Calculated properties

formula; space group; functional; mean atomic volume [Å³/atom]; lab value
Cu3V2O8; P2_1/c; r²SCAN; 11.5; volume = 11.40 Å³/atom (diffraction)